crystal  space group  theory  enthalpy of formation [eV/atom]  observed
Pb3Th2Cl14  C2  PBE  -1.71  -
strontium lead tungsten oxide (SrPb2WO6)  No. 14  PBE  -1.95  -
TeI2  No. 62  r2SCAN+rVV10  0.08  -
orthorhombic perovskite CaOsO3  -  r2SCAN  -1.96  -
lithium molybdenum oxide (Li2MoO4)  No. 15  r2SCAN  -2.27  Li2MoO4 (R-3): formation enthalpy = -363.36 kcal/mol (298 K)
lanthanum silver oxide (LaAgO2)  No. 62  r2SCANh  -2.37  -
potassium iron chloride (KFeCl4)  No. 11  r2SCAN+U+rVV10  -1.47  -
V2O3(OH)  No. 26  r2SCAN+U  -2.21  -
Pb2Sb2Te5  No. 164  r2SCAN+rVV10  -0.28  -
calcium oxide (CaO2)  No. 139  r2SCAN+rVV10  -2.15  formation enthalpy = -652.7 kJ/mol (C11, 298.15 K)
intermetallic TiAg  No. 123  r2SCAN  0.07  TiAg (P4/nmm): formation enthalpy = -3.199 kJ/mol (powder, direct synthesis calorimetry)
rubidium chromium sulfide (Rb2CrS4)  No. 12  PBE  -0.85  -
KCaBi  P4/nmm  optB86b-vdW  -0.75  -
Pb3(AsO4)2  No. 5  PBE  -1.30  Pb3(AsO4)2 (P21/c): formation enthalpy = -1780.2 kJ/mol (298 K)
intermetallic K2HgPb  No. 63  r2SCAN  -0.31  -
sodium strontium antimonide (NaSr2Sb)  No. 225  r2SCAN+rVV10  -0.59  -